Calculated properties

Task: estimate the LDA result for Ag5NiSn2 (Pmm2) (+0.8% uniaxial strain along [001]).
Answer: a 4.574 Å, cell length b 5.666 Å, cell length c 5.144 Å, density ρ 10.41 g/cm^3, mean nearest-neighbor separation 2.761 Å and distance from tin to the closest atom in its first coordination shell 2.683 Å

Experimentally, CuO (monoclinic, C2/c) has a density of 6.4 g/cm³ (298 K).
Q: What does PBE give for CuO (P42/mmc)?
A: The a is 2.946 Å, the cell length c is 5.159 Å, the density ρ is 5.902 g/cm^3 and the mean nearest-neighbor separation is 1.958 Å.

Q: What does PBEsol give for Mn2Fe2PdNi11 (Amm2) (-1% biaxial strain in the (100) plane)?
A: The a is 3.565 Å, the cell length b is 14.02 Å, the cell length c is 7.002 Å, the density ρ is 9.239 g/cm^3, the mean nearest-neighbor separation is 2.434 Å and the distance from iron to the closest atom in its first coordination shell is 2.418 Å.

Q: What does PBE+D3(BJ) give for CdO4Sn2Zn (P4mm) (at p = 1.5 GPa)?
A: The a is 3.973 Å, the cell length c is 15.69 Å, the density ρ is 6.426 g/cm^3, the mean nearest-neighbor separation is 2.168 Å, the distance from cadmium to the closest atom in its first coordination shell is 2.175 Å and the distance from cadmium to the furthest atom in its first coordination sphere is 2.183 Å.

Q: What does PBEsol give for ordered Mg0.5Cd0.5Te (R3m) (-3% (0001) biaxial strain)?
A: The a is 4.441 Å, the cell length c is 22.94 Å, the density ρ is 4.984 g/cm^3, the mean nearest-neighbor separation is 2.765 Å, the distance from tellurium to the closest atom in its first coordination shell is 2.751 Å and the distance from tellurium to the furthest atom in its first coordination sphere is 2.794 Å.

Q: What does PBEsol give for ordered Si1.5Ge0.5C (Cm) (at p = 3 GPa)?
A: The a is 16.91 Å, the cell length b is 2.891 Å, the cell length c is 6.658 Å, the density ρ is 3.918 g/cm^3, the mean nearest-neighbor separation is 1.899 Å and the distance from silicon to the closest atom in its first coordination shell is 1.830 Å.

In the lab, TaIrTe4 (Pmn21) shows a = 3.75, b = 12.46 Å (STEM imaging and electron diffraction, on the paper's own axes).
Task: estimate the r2SCAN+D3(BJ) result for TaIrTe4 (Pmn21).
Answer: a 3.781 Å, cell length b 12.55 Å, cell length c 13.45 Å, density ρ 9.194 g/cm^3, mean nearest-neighbor separation 2.692 Å and distance from tellurium to the closest atom in its first coordination shell 2.646 Å

Task: estimate the PBE result for Mn2Ni3Pt3 (P63/mmc).
Answer: a 5.372 Å and cell length c 8.604 Å

Task: estimate the PBE result for HfZrO4 (P21/m).
Answer: a 5.254 Å, cell length b 3.607 Å, cell length c 7.209 Å, density ρ 8.113 g/cm^3, mean nearest-neighbor separation 2.069 Å and β (conventional cell) 90.01 °

Q: What does r2SCAN+D3(BJ) give for HfPtS4 (P2/m) (+3% (100) biaxial strain)?
A: The a is 5.630 Å, the cell length b is 3.702 Å, the cell length c is 6.123 Å, the density ρ is 6.532 g/cm^3, the mean nearest-neighbor separation is 2.454 Å and the distance from sulfur to the closest atom in its first coordination shell is 2.431 Å.

Task: estimate the PBE+D3(BJ) result for HfPtSe4 (P2/m) (+2% (100) biaxial strain).
Answer: a 5.775 Å, cell length b 3.816 Å, cell length c 6.222 Å, density ρ 8.357 g/cm^3, mean nearest-neighbor separation 2.582 Å and distance from selenium to the closest atom in its first coordination shell 2.555 Å

Task: estimate the r2SCAN result for ordered TiSe0.5S0.5 (Imm2).
Answer: a 3.345 Å, cell length b 6.611 Å, cell length c 5.797 Å, density ρ 5.357 g/cm^3 and mean nearest-neighbor separation 2.526 Å

Q: What does r2SCAN give for CGe3 (C2/m) (-2% (010) biaxial strain)?
A: The a is 7.173 Å, the cell length b is 7.414 Å, the cell length c is 6.015 Å, the density ρ is 5.853 g/cm^3, the mean nearest-neighbor separation is 1.916 Å and the distance from germanium to the closest atom in its first coordination shell is 2.015 Å.

Q: What does PBE give for HfSnO4 (Cmmm)?
A: The a is 6.847 Å, the cell length b is 6.897 Å, the cell length c is 3.223 Å, the density ρ is 7.882 g/cm^3 and the mean nearest-neighbor separation is 2.093 Å.

Task: estimate the PBEsol result for CCrNTi (R3m) (-2% (0001) biaxial strain) (remark: not the ground state).
Answer: a 2.900 Å, cell length c 14.34 Å, density ρ 6.003 g/cm^3, mean nearest-neighbor separation 2.026 Å, distance from nitrogen to the closest atom in its first coordination shell 2.070 Å and distance from nitrogen to the furthest atom in its first coordination sphere 2.087 Å

Task: estimate the PBEsol result for Al4Cu3Ni (Pmmm) ([100] axis strained uniaxially by +2.4%).
Answer: a 2.962 Å, cell length b 4.124 Å, cell length c 8.246 Å, density ρ 5.890 g/cm^3, mean nearest-neighbor separation 2.514 Å and distance from aluminum to the closest atom in its first coordination shell 2.482 Å

Q: What does PBE give for CoIr2Ni5Si8 (Pm) (at p = 1.5 GPa)?
A: The a is 5.251 Å, the cell length b is 3.326 Å, the cell length c is 11.66 Å, the density ρ is 7.843 g/cm^3, the mean nearest-neighbor separation is 2.303 Å and the distance from cobalt to the closest atom in its first coordination shell is 2.256 Å.

Q: What does PBEsol give for HfKLaNbO6 (F-43m)?
A: The a is 8.094 Å, the density ρ is 6.833 g/cm^3, the mean nearest-neighbor separation is 2.174 Å, the distance from hafnium to the closest atom in its first coordination shell is 2.051 Å and the distance from hafnium to the furthest atom in its first coordination sphere is 2.051 Å.

Task: estimate the PBEsol result for ordered Ga1.5Al0.5O3 (Cm) ([001] axis strained uniaxially by -1.5%).
Answer: a 12.29 Å, cell length b 3.024 Å, cell length c 5.681 Å, density ρ 5.361 g/cm^3, mean nearest-neighbor separation 1.832 Å and distance from gallium to the closest atom in its first coordination shell 1.820 Å

In experiments on MnB (Pnma), a = 5.56, b = 2.977, c = 4.145 Å (diffraction, on the paper's own axes). In experiments on unstrained MnB (FeB type, Pnma), the density is 6.37 g/cm³ (X-ray density, X-ray diffraction).
Task: estimate the PBEsol result for FeB-type MnB (Pnma) (+3% biaxial strain in the (001) plane).
Answer: a 5.522 Å, cell length b 3.052 Å, cell length c 4.003 Å, density ρ 6.475 g/cm^3, mean nearest-neighbor separation 1.984 Å and distance from manganese to the closest atom in its first coordination shell 2.138 Å

Task: estimate the PBE result for BiN2SbSr6 (Fm-3m).
Answer: a 10.47 Å, density ρ 5.115 g/cm^3 and mean nearest-neighbor separation 2.835 Å

In the lab, unstrained O2Zr (phase not stated) shows a density of 6 g/cm³ (ceramic).
Task: estimate the PBEsol result for anatase-type O2Zr (-1% (110) biaxial strain).
Answer: a 4.007 Å, cell length c 10.55 Å, density ρ 4.831 g/cm^3, mean nearest-neighbor separation 2.065 Å, distance from oxygen to the closest atom in its first coordination shell 2.065 Å and distance from oxygen to the furthest atom in its first coordination sphere 2.137 Å

Q: What does PBEsol give for Cd2MgO4Zn (P3m1)?
A: The a is 3.396 Å, the cell length c is 11.21 Å, the density ρ is 5.612 g/cm^3 and the mean nearest-neighbor separation is 2.042 Å.

Task: estimate the PBE+D3(BJ) result for SSe5Sn3 (R3).
Answer: a 6.602 Å, cell length c 17.94 Å, density ρ 5.760 g/cm^3, mean nearest-neighbor separation 2.671 Å, distance from tin to the closest atom in its first coordination shell 2.610 Å and distance from tin to the furthest atom in its first coordination sphere 2.735 Å